With PBEsol, we obtain for the potassium strontium tantalum oxide K$_2$SrTa$_2$O$_7$ in I4/mmm a cell volume per atom of 14.3 Å3/atom. As measured, K2SrTa2O7 (I4/mmm) has a volume of 14.42 Å³/atom (diffraction).
With r2SCAN+rVV10, we obtain for Pd2Si in P-62m a cell volume per atom of 14.0 Å3/atom. As measured, Pd2Si (P-62m) has a volume of 13.94 Å³/atom (diffraction).
Calculations on VRhCoNi in Pmmm with PBEsol yield a cell volume per atom of 11.6 Å3/atom.
Calculations on eta-AuSn$_4$ in Ccce with MACE-MPA-0 (machine-learned potential) yield a cell volume per atom of 26.2 Å3/atom. As measured, AuSn4 (Aea2) has a volume of 24.84 Å³/atom (diffraction).
Calculations on L12 YTl$_3$ with r2SCAN yield a cell volume per atom of 26.5 Å3/atom. Experiment gives YTl3 (Pm-3m) a volume of 25.63 Å³/atom (diffraction).
With MACE-MPA-0 (machine-learned potential), we obtain for the calcium ruthenium iron phosphide CaRuFeP$_2$ in I$\bar{4}$m2 a cell volume per atom of 15.7 Å3/atom.
Calculations on intermetallic ScNi$_4$Zn in F$\bar{4}$3m (+1.5% biaxial strain in the (001) plane) with r2SCAN yield a cell volume per atom of 12.6 Å3/atom.
With CHGNet 0.3.0 (machine-learned potential), we obtain for UAl2 in Fd-3m a cell volume per atom of 19.1 Å3/atom.
With vdW-DF-cx, we obtain for ordered Zn0.5Cd0.5CsF3 in P4/mmm (under 3 GPa pressure) a cell volume per atom of 15.7 Å3/atom.
Calculations on GaAl$_4$N$_2$P$_3$ in I$\bar{4}$m2 (+1% uniaxial strain along [001]) with PBEsol yield a cell volume per atom of 15.7 Å3/atom.
With HSE06+D3(BJ), we obtain for TaMoSSe3 in P-3m1 (at 8 GPa) a cell volume per atom of 17.4 Å3/atom.
With SevenNet-l3i5 (machine-learned potential), we obtain for Sn4N5 in C2/m a cell volume per atom of 13.9 Å3/atom.
With r2SCAN, we obtain for the cesium gadolinium sulfide CsGdS$_2$ in P6$_3$/mmc a cell volume per atom of 29.8 Å3/atom. As measured, CsGdS2 (P63/mmc) has a volume of 29.35 Å³/atom (293 K, diffraction).
Calculations on Fe7Ni in Cmmm (+2.4% biaxial strain in the (001) plane) with EAM (force field) yield a cell volume per atom of 11.9 Å3/atom.
Calculations on C4H5BrN2O in P-1 (-1% biaxial strain in the (001) plane) with PET-MAD-S 1.6+D3(BJ) (machine-learned potential) yield a cell volume per atom of 10.7 Å3/atom. As measured, unstrained C4H5BrN2O (P-1) has a volume of 11.53 Å³/atom (293 K, diffraction).
Calculations on V7Ru in I4/mmm with PBEsol yield a cell volume per atom of 12.9 Å3/atom.
Calculations on intermetallic Nb$_4$W$_3$Mo$_2$ in P$\bar{3}$m1 with MACE-MPA-0 (machine-learned potential) yield a cell volume per atom of 16.9 Å3/atom.
With PBEsol, we obtain for Al$_3$B$_3$Sb$_4$As$_2$ in P3m1 (-2.4% biaxial strain in the (0001) plane) a cell volume per atom of 20.7 Å3/atom.
Calculations on intermetallic W$_6$CoPtNi$_4$ in Amm2 (-3% biaxial strain in the (100) plane) with OFR2 yield a cell volume per atom of 12.8 Å3/atom.
Calculations on the indium gallium aluminum phosphide In$_3$Ga$_2$AlP$_6$ in Pm (at 6 GPa) with PBEsol yield a cell volume per atom of 21.1 Å3/atom.
Calculations on the scandium indium aluminum nitride Sc$_3$InAl$_2$N$_6$ in Amm2 (+2.4% uniaxial strain along [010]) with PET-OMAD-S (machine-learned potential) yield a cell volume per atom of 10.7 Å3/atom.
Calculations on Sn$_3$Si$_3$N$_8$ in C2 (+0.5% uniaxial strain along [001]) with r2SCAN yield a cell volume per atom of 12.1 Å3/atom.
With r2SCAN, we obtain for the strontium barium arsenide SrBa$_2$As$_2$ in P$\bar{3}$m1 a cell volume per atom of 36.6 Å3/atom.
With PBEsol, we obtain for Al4SbAs3 in Amm2 a cell volume per atom of 24.5 Å3/atom.